Within PBEsol, antifluorite sodium selenide (under an applied pressure of 1 GPa) is found to have a Hill-averaged Poisson ratio of 0.276, a vL (polycrystal) of 4.273 km/s, a polycrystalline transverse sound velocity of 2.377 km/s and a Debye temperature from elastic wave velocities of 270.2 K.
rock salt barium sulfide (space group Fm3̄m) was studied in GW (G₀W₀@PBE), where its calculated electronic band gap equals 3.4 eV. As measured, it has a band gap of 3.78 eV.
In₂AlPAs₂ (space group I4̄m2) was studied in GW (G₀W₀@PBEsol), where its calculated Eg (direct) equals 1.289 eV.
calcium carbide-I (+3% axial strain in the [110] direction) was studied in r²SCAN, where its lattice parameter a equals 3.921 Å, its c-axis lattice parameter equals 6.394 Å, its calculated density equals 2.167 g/cm3, its average nearest-neighbor distance ⟨dNN⟩ equals 1.693 Å, its shortest C nearest-neighbour distance equals 1.254 Å and its longest C bond length in the first coordination shell equals 1.254 Å. When unstrained CaC2 (I4/mmm) is measured, a = 3.89, c = 6.38 Å and the density is 2.222 g/cm³ (given as relative density).
InAl₂PAs₂ (space group I4̄m2) was studied in PET-OMat-S+D3(BJ) (machine-learned potential), where its G_VRH equals 34.56 GPa, its VRH Young's modulus equals 89.16 GPa, its C11 equals 126.3 GPa, its C12 equals 32.53 GPa, its C13 equals 55.21 GPa and its C33 equals 98.07 GPa.
Within r²SCAN, TiWIrAl (space group F4̄3m) is found to have an E_f of -0.4 eV atom⁻¹.
rutile tin dioxide (-3% isotropic strain within the (001) plane) was studied in PBEsol, where its out-of-plane strain ε⊥ for the (001) orientation equals 2.413 %.
Within revPBE, ScAuGe (space group P6₃mc) is found to have an average volume per atom of 19 Å³/atom. In experiments on it, the volume is 18.34 Å³/atom (diffraction).
Within PBEsol, rock salt magnesium sulfide (space group Fm3̄m) (under biaxial strain of +2% in the (001) plane, other dimensions fixed) is found to have an average electron effective mass of 0.35 m_e.
Within PBEsol, löllingite (iron diarsenide) (+1.5% axial strain in the [100] direction) is found to have a longest As bond length in the first coordination shell of 2.525 Å and an average lateral strain of -0.405 %.
Within LDA, SnGe (space group F4̄3m) (+0.8% isotropic strain within the (001) plane) is found to have a density of states within about 0.2 eV of the Fermi energy of 0.065 states/eV per atom.
TiSiC₂ (space group R3m) (+0.75% isotropic strain within the (0001) plane) was studied in r²SCAN, where its calculated electronic band gap equals 1.6 eV.
Ru₃Cu (space group P6̄m2) was studied in MACE-MPA-0 (machine-learned potential), where its average volume per atom equals 14 Å³/atom.
Within PBEsol, NiAs-type IrSn (space group P63/mmc) is found to have a density of states within about 0.2 eV of the Fermi energy of 0.391 states/eV per atom, an average vF of 7.981 10⁵ m/s, a directionally averaged bare plasma frequency of 6.325 eV, an ωp (basal plane) of 6.836 eV, an intraband plasma energy for polarisation parallel to the c axis of 5.151 eV and a direction-averaged ρλ of 10.99 10⁻¹⁶ Ω m².
Within r²SCAN, ScCu₂Si₂ (space group I4/mmm) (remark: doubtful: it includes the strain energy of another functional's geometry) is found to have an E_f of -0.5 eV atom⁻¹.
cubic boron nitride (-3% axial strain in the [110] direction) was studied in PBEsol, where its calculated density equals 3.596 g/cm3, its average nearest-neighbor distance ⟨dNN⟩ equals 1.537 Å, its shortest B nearest-neighbour distance equals 1.537 Å, its longest B bond length in the first coordination shell equals 1.563 Å and its average lateral strain equals 0.328 %. Experimentally, unstrained BN (cubic (β), F-43m) has a density of 3480 kg/m³, or 3.48 g/cm³.
Within PBEsol, wurtzite indium nitride is found to have an average volume per atom of 16 Å³/atom. Measurements on InN (P63mc) find a volume of 15.39 Å³/atom (diffraction).
B2 nickel monoaluminide was studied in PBEsol, where its average volume per atom equals 12 Å³/atom. When NiAl (Pm-3m) is measured, the volume is 11.96 Å³/atom (diffraction).
Within PBEsol, Li4Br3Cl (space group Pm-3m) is found to have a calculated density of 3.317 g/cm3, an average nearest-neighbor distance ⟨dNN⟩ of 2.666 Å, a lattice parameter a of 5.333 Å, an avg. distance from Cl to its 6 NNs of 2.666 Å and an avg. distance from Br to its 6 NNs of 2.666 Å.
Within PET-OMat-S (machine-learned potential), AgCuGa (space group P3m1) is found to have an average volume per atom of 16 Å³/atom.
Within PBEsol+SOC, rock-salt ZrN (space group Fm-3m) is found to have an average volume per atom of 12 Å³/atom. When it is measured, the volume is 11.99 Å³/atom (diffraction).
Within GFN1-xTB (tight binding), cubic aluminum arsenide (-3.6% axial strain in the [110] direction) is found to have a strain energy per atom of 7.586 meV atom⁻¹ and a longitudinal stress in uniaxial tension (+) or compression (−) of -3.219 GPa.
CaZn2Sb2 (space group P-3m1) was studied in revTPSS, where its density of states within about 0.2 eV of the Fermi energy equals 0.035 states/eV per atom.
Within PBEsol, titanium dicarbide (TiC₂) (space group P6/mmm) is found to have a calculated density of 5.183 g/cm3, an average nearest-neighbor distance ⟨dNN⟩ of 1.833 Å, a lattice parameter a of 2.661 Å, a c-axis lattice parameter of 3.756 Å and an average distance from the C site to its 3 nearest neighbors of 1.536 Å.
AlB2-type yttrium diboride (space group P6/mmm) (under an applied pressure of 3 GPa) was studied in PBE, where its density of states within about 0.2 eV of the Fermi energy equals 0.321 states/eV per atom and its average vF equals 6.072 10⁵ m/s.
AlTi (space group P6₃/mmc) was studied in EAM (force field), where its C44 equals 17.74 GPa, its Hill-averaged Poisson ratio equals 0.319, its vL (polycrystal) equals 4.998 km/s, its polycrystalline transverse sound velocity equals 2.578 km/s and its Debye temperature from elastic wave velocities equals 331.2 K. Experimentally, AlTi (γ, P4/mmm) has a Poisson's ratio of 0.238.
Within r²SCAN, Ni₃Ti₂S₂ (space group R3̄m) is found to have a frequency of the lowest Γ-point optical mode (negative values denote imaginary frequencies) of -98.20 cm-1.
full-Heusler TiRu₂Al was studied in PBE, where its E_f equals -0.8 eV atom⁻¹.
Within PBEsol, lithium arsenide (Li₃As) (space group P6₃/mmc) (+3% axial strain in the [0001] direction) is found to have a frequency of the lowest Γ-point optical mode (negative values denote imaginary frequencies) of 81.01 cm-1, a directionally averaged lattice thermal conductivity κL at 300 K of 2.915 W/m-K, a lattice thermal conductivity perpendicular to the c axis at 300 K of 3.017 W/m-K, a lattice contribution to the c-axis thermal conductivity at 300 K of 2.710 W/m-K and a directionally averaged lattice thermal conductivity at 300 K without isotope scattering of 2.923 W/m-K.
Within PBEsol, wurtzite zinc telluride is found to have a direction-averaged hole mass mh (harmonic mean) of 0.225 m_e, a G_VRH of 23.72 GPa, a VRH Young's modulus of 61.51 GPa, a C11 of 84.55 GPa and a C12 of 37.65 GPa. Experiment gives ZnTe (F-43m) a shear modulus of 23.5 GPa and a Young's modulus of 61.1 GPa. Experiment gives ZnTe (zincblende, F-43m) a hole mass of 0.6 m_e.
CrB-type calcium monosilicide (under an applied pressure of 4 GPa) was studied in PBEsol, where its longest Ca bond length in the first coordination shell equals 3.798 Å and its ΔV/V equals -6.026 %.
Within PBEsol, TaRu₂Ga (space group Fm3̄m) (at the lattice parameters of TaNi₂Ga) is found to have a density of states within about 0.2 eV of the Fermi energy of 0.050 states/eV per atom.